- cubic SrF2 [Fm-3m], +1.6% biaxial strain in the (110) plane, other dimensions held: HSE06@PBE theoretical minimum direct band gap 8.985 eV
- NaCl-type ClCu: hybrid DFT (HSE06) theoretical minimum direct band gap 3.415 eV [lab value: ClCu (F-43m): band gap = 3.4 eV (direct)]
- HfPtS4 [#10], ε_biax = +0.8% in the (001) plane: GLLB-SC theoretical minimum direct band gap 1.454 eV
- As2Ga3P [#156], P3m1-ordered, unlike-pair fraction 33%: HSE06@PBE theoretical minimum direct band gap 1.449 eV
- BaO6SnTi2 [#123], at the lattice parameters of PbTi2SnO6: PBEsol+U theoretical minimum direct band gap 1.782 eV
- GeSi11 [#146]: DFT (r2SCAN) theoretical minimum direct band gap 1.240 eV
- NiPSc [#216]: hybrid DFT (HSE06) theoretical minimum direct band gap 1.667 eV
- h-BN [P63/mmc], -2.4% biaxial strain in the (0001) plane: PBE0@PBE theoretical minimum direct band gap 5.766 eV [lab value: BN (hexagonal (layered), P63/mmc): smallest direct gap = 6.42 eV (film, 300 K, photocurrent excitation spectroscopy)]
- ordered CaSn0.5Ge0.5F4 [#99], under 4 GPa: rVV10 theoretical minimum direct band gap 3.562 eV
- Pb2ZrTiO6 [Pmm2]: r2SCAN0 theoretical minimum direct band gap 4.753 eV
- ordered Mg0.5Zn0.5O [#160]: WC theoretical minimum direct band gap 1.380 eV [lab value: Mg0.5Zn0.5O (alloy, P63mc): band gap = 4.5 eV (film)]
- gamma-N4Si3 [#227]: DFT-PBE theoretical minimum direct band gap 3.358 eV [lab value: band gap = 4.8 eV (cubic spinel, powder, soft X-ray absorption and emission spectroscopy)]
- γ-Ge3N4 [Fd-3m]: TPSS theoretical minimum direct band gap 1.806 eV
- wurtzite-derived N2SiZn, under uniaxial strain of +1.5% in the [100] direction: HSE06@PBE theoretical minimum direct band gap 5.184 eV
- NbO6Pb2Sc [#25]: WC theoretical minimum direct band gap 2.312 eV [lab value: NbO6Pb2Sc (alloy, Pm-3m): band gap = 3.2 eV (optical absorption edge)]
- O5SnW [#6], +1.5% (001) biaxial strain, out-of-plane dimension fixed: HSE06@PBE theoretical minimum direct band gap 2.720 eV
- ordered Sc0.25In0.75N [#156]: hybrid DFT (HSE06) theoretical minimum direct band gap 1.593 eV
- ordered MgS0.25Se0.75 [#187]: hybrid DFT (HSE06) theoretical minimum direct band gap 3.166 eV
- GaO3Sc [#161], at the lattice parameters of GaAlO3: DFT (LDA) theoretical minimum direct band gap 5.242 eV
- O3Sn2Sr [#11]: HSE06@PBE theoretical minimum direct band gap 2.568 eV
- AlO4Sb [#154]: PBE+D3(BJ) theoretical minimum direct band gap 2.807 eV
- ordered Ge0.4Si0.6 [#8], ε_biax = -2% in the (010) plane: PBE0@PBE theoretical minimum direct band gap 1.957 eV
- Li5BiO [F-43m]: PBE0 theoretical minimum direct band gap 1.246 eV
- GeMg2 [#225], at the lattice parameters of Mg2Sn: DFT (LDA) theoretical minimum direct band gap 0.174 eV [lab value: unstrained GeMg2 (Fm-3m): smallest direct gap = 1.64 eV]